rutile FeF2 (P42/mnm) / r²SCAN (remark: not the ground state) / calculated bandgap: 1.04 eV
pyrite-type RuS2 (Pa-3), +1.5% biaxial strain in the (001) plane, other dimensions held / DFT-LDA / calculated bandgap: 0.69 eV [observed: unstrained RuS2 (laurite, Pa-3): band gap 1.4 eV (approximate value)]
Li5F3Cl2 (R-3m), at 3 GPa / DFT-LDA / calculated bandgap: 4.47 eV
PbGe3Si2N8 (Pm), -1.2% uniaxial strain along [010] / PBE0@PBE / calculated bandgap: 3.03 eV
Ga$_{2}$AlP$_{2}$N (P3m1, trigonal), biaxial ε$_{∥}$ = -1.5%, (11$\bar{2}$0) plane / PBE0 / calculated bandgap: 0.57 eV
CaMnAsBi (I4/mmm), +4.5% biaxial strain in the (001) plane, other dimensions held / DFT-LDA / calculated bandgap: 0.00 eV
HfTiSn$_{3}$S$_{5}$Se$_{5}$ (P3m1, trigonal), (0001) in-plane biaxial strain of -2.25%, no out-of-plane cell relaxation / PBE0 / calculated bandgap: 1.13 eV
Mg$_{2}$CuO$_{2}$Cl$_{2}$ (I4/mmm, tetragonal) / TPSS / calculated bandgap: 0.00 eV
InAlO$_{3}$ (Cc, monoclinic) / GW (G0W0 from PBE) / calculated bandgap: 4.08 eV
MgZnO$_{2}$ (P$\bar{4}$m2, tetragonal), biaxial ε$_{∥}$ = +2%, (001) plane / GW (G0W0 from PBE) / calculated bandgap: 3.54 eV [observed: MgZnO2 (alloy, P63mc): band gap 4.5 eV (film)]
SnGeO$_{4}$ (I4$_{1}$/a, tetragonal) / PBE0@PBE / calculated bandgap: 3.27 eV
CaIrS2O (Cmcm), at 2.5 GPa / r2SCAN0 / calculated bandgap: 0.00 eV
KLiO8I2 (R-3m) / GGA-PBEsol / calculated bandgap: 2.04 eV
Ru$_{2}$P$_{3}$ (P6$_{3}$/mmc, hexagonal) / LAK / calculated bandgap: 0.00 eV
GeSi$_{3}$ (P2/m, monoclinic), biaxial ε$_{∥}$ = -0.8%, (100) plane / r2SCAN0 / calculated bandgap: 1.83 eV
Cu$_{2}$CdSnO$_{4}$ (P4mm, tetragonal) / rVV10 / calculated bandgap: 0.00 eV
cinnabar-type HgSe (P3221) / GW (G0W0 from PBE) / calculated bandgap: 1.05 eV [observed: HgSe (F-43m): band gap 0.0 eV (zero-gap material)]
Ti$_{5}$Ge$_{3}$ (P6$_{3}$/mcm, hexagonal), -3% [1$\bar{1}$00] uniaxial strain, lateral dimensions fixed / GGA-PBEsol / calculated bandgap: 0.00 eV [observed: unstrained Ti5Ge3 (P63/mcm): band gap 0 eV (metallic, no gap)]
B6P5N (Cm), +4.5% shear strain between [100] and [010] / r2SCAN+rVV10 / calculated bandgap: 1.12 eV
Pb2SeTe (P3m1) / GGA-PBE / calculated bandgap: 1.12 eV [observed: PbSe0.5Te0.5 (alloy, Fm-3m): band gap 0.3 eV (300 K, optical gap)]
Sn$_{3}$ZrSe$_{6}$Te$_{2}$ (Pm, monoclinic) / HSEsol / calculated bandgap: 0.00 eV
BaPd$_{2}$P$_{2}$ (P4/mmm, tetragonal), at the lattice parameters of BaPd$_{2}$As$_{2}$ / r²SCAN / calculated bandgap: 0.00 eV
Ge$_{2}$BiSb$_{3}$Te$_{8}$ (Pm, monoclinic), biaxial ε$_{∥}$ = -0.75%, (001) plane / HSE06@PBE (remark: doubtful: the k-points may have missed a band edge, or a crossing of bands) / calculated bandgap: 0.42 eV
FePtNi (Imm2), on the lattice of FeCoNi / GGA-PBEsol / calculated bandgap: 0.00 eV